Computed values

## bismuth indium lanthanum telluride BiIn<sub>2</sub>LaTe<sub>6</sub> (space group Cm, monoclinic)
r²SCAN+D3(BJ) results
remark: without LO-TO splitting
top optical phonon: 166 cm-1

## calcium indium vanadium fluoride CaInVF<sub>6</sub> (space group P312, trigonal), under uniaxial strain of -0.75% in the [0001] direction
DFT (PBEsol) results
remark: without LO-TO splitting
top optical phonon: 491 cm-1

## Ta-Nb-Au-Ga compound TaNb<sub>2</sub>Au<sub>6</sub>Ga<sub>3</sub> (space group Cmmm, orthorhombic)
DFT (PBEsol) results
remark: without LO-TO splitting
top optical phonon: 198 cm-1

## V<sub>4</sub>SiC<sub>2</sub>P (space group P-6m2, hexagonal)
PET-OMAD-S (machine-learned potential) results
remark: without LO-TO splitting
top optical phonon: 686 cm-1

## InGeCrF6 (space group P3)
rVV10 results
remark: without LO-TO splitting
top optical phonon: 533 cm-1

## GeSb<sub>2</sub>Se<sub>4</sub> (space group R-3m, rhombohedral), -2.25% strain along the [0001] axis, no transverse cell relaxation
r²SCAN+rVV10 results
remark: without LO-TO splitting
top optical phonon: 211 cm-1

## Mg-Pd-Sn compound Mg<sub>2</sub>Pd<sub>3</sub>Sn (space group P-3m1, trigonal)
DFT (PBEsol) results
remark: without LO-TO splitting
top optical phonon: 270 cm-1

## Zn5S3Se2 (space group R3m)
r2SCAN meta-GGA results
remark: without LO-TO splitting
top optical phonon: 335 cm-1

## Al<sub>5</sub>Ga<sub>2</sub>As<sub>2</sub>Sb<sub>5</sub> (space group R3m, rhombohedral), under uniaxial strain of +2.4% in the [0001] direction
r2SCAN meta-GGA results
remark: without LO-TO splitting
top optical phonon: 350 cm-1

## ordered Rb<sub>0.5</sub>K<sub>2.5</sub>P (space group P3m1, trigonal), under biaxial strain of -1.5% in the (0001) plane
r2SCAN meta-GGA results
remark: without LO-TO splitting
top optical phonon: 180 cm-1

## Cd3ZnTe4 (space group Amm2)
DFT (PBEsol) results
remark: without LO-TO splitting
top optical phonon: 165 cm-1

## Hg₂Zn₄TeSSe₄ (space group #5)
PET-MAD-S 1.6 (machine-learned potential) results
remark: without LO-TO splitting
top optical phonon: 284 cm-1

## alpha-lithium oxide
r2SCAN meta-GGA results
remark: without LO-TO splitting
top optical phonon: 548 cm-1
observed: highest zone-centre phonon 520 cm⁻¹ (antifluorite, powder, Raman spectroscopy)

## AlB<sub>2</sub>N<sub>3</sub> (space group Imm2, orthorhombic), pressure: 4 GPa
r2SCAN meta-GGA results
remark: without LO-TO splitting
top optical phonon: 969 cm-1

## titanium disulfide (TiS<sub>2</sub>) (space group P6<sub>3</sub>mc, hexagonal), under biaxial strain of +0.8% in the (0001) plane
r²SCAN+D3(BJ) results
remark: without LO-TO splitting
top optical phonon: 395 cm-1

## Sn<sub>2</sub>SiS<sub>2</sub>Se<sub>4</sub> (space group P3m1, trigonal), in the Sn<sub>2</sub>GeS<sub>2</sub>Se<sub>4</sub> lattice
PET-OMAD-S+D3(BJ) (machine-learned potential) results
remark: doubtful: it relaxed to a cell whose proportions differ from the given one's by over 8%; without LO-TO splitting
top optical phonon: 428 cm-1

## Al<sub>2</sub>GaAs<sub>2</sub>Sb (space group I-4m2, tetragonal), pressure: 1.5 GPa
DFT (PBEsol) results
remark: without LO-TO splitting
top optical phonon: 373 cm-1

## ZrTiZn4 (space group F-43m), +2.25% biaxial strain in the (001) plane
PET-OMat-S (machine-learned potential) results
remark: without LO-TO splitting
top optical phonon: 274 cm-1

## magnesium zinc telluride MgZn<sub>2</sub>Te<sub>3</sub> (space group P3m1, trigonal)
HSE06 hybrid DFT results
remark: without LO-TO splitting
top optical phonon: 275 cm-1

## Mn-Pt-Ni compound MnPtNi<sub>4</sub> (space group Cmmm, orthorhombic), under uniaxial strain of -0.75% in the [100] direction
DFT (PBEsol) results
remark: without LO-TO splitting
top optical phonon: 269 cm-1

## palladium telluride Pd<sub>8</sub>Te (space group I4/mmm, tetragonal), under uniaxial strain of +2% in the [001] direction
r2SCAN meta-GGA results
remark: without LO-TO splitting
top optical phonon: 185 cm-1

## gallium tantalate (GaTaO<sub>4</sub>) (space group Cmmm, orthorhombic)
vdW-DF2 results
remark: without LO-TO splitting
top optical phonon: 770 cm-1

## Fe-Ir-Rh compound FeIr<sub>2</sub>Rh (space group I-4m2, tetragonal)
HSE06 hybrid DFT results
remark: without LO-TO splitting
top optical phonon: 221 cm-1

## BiHg<sub>2</sub>Ba<sub>4</sub>AsSb<sub>2</sub> (space group Pm, monoclinic)
DFT (PBEsol) results
remark: without LO-TO splitting
top optical phonon: 156 cm-1